{"compound": "TlSb2O6", "space_group": "No. 136", "method": "r2SCAN", "net spin moment [μB/atom]": 0.00}
{"compound": "lithium copper oxide LiCuO2", "space_group": "No. 141", "method": "r²SCAN+U", "B0 [GPa]": 140}
{"compound": "strontium tin iodide Sr3SnI2", "space_group": "No. 12", "system": "temperature: 900, bands: hse06, doping: 19", "method": "Boltzmann transport with scattering in proportion to the density of states (r²SCAN's bands fitted to HSE06's, with spin-orbit coupling)", "Seebeck coefficient α at 900 K for 10¹⁹ cm⁻³ electron doping with relaxation time τ ∝ 1/DOS [μV K⁻¹]": -365, "p-type Seebeck coefficient S (10¹⁹ cm⁻³, 900 K, DOS-proportional scattering) [μV K⁻¹]": 20}
{"compound": "VOF3 (vanadium(V) oxyfluoride)", "space_group": "No. 113", "method": "r²SCAN+U+rVV10", "theoretical band gap [eV]": 3.77}
{"compound": "SrPb2Zn3W2O12", "space_group": "No. 142", "method": "r²SCAN+U", "E_f [eV/atom]": -2.08}
{"compound": "Tm4PtAl", "space_group": "F-43m", "method": "r2SCAN", "mean atomic volume [Å3/atom]": 24.6}
{"compound": "HfTiO4 (hafnium titanate)", "space_group": "No. 29", "method": "r2SCAN", "theoretical density [g/cm³]": 7.42, "decomposition energy ΔEd (compound minus competing phases) [meV per atom]": 14, "cohesive energy of the solid [eV/atom]": 7.29, "observed": "HfTiO4 (Pbcn): density 7.21 g/cm³"}
{"compound": "CdTiO3", "space_group": "Pnma", "method": "r2SCAN", "E_f [eV/atom]": -2.52, "observed": "CdTiO3 (R-3): formation enthalpy -1231 kJ/mol (298 K, Barin's thermochemical tables)"}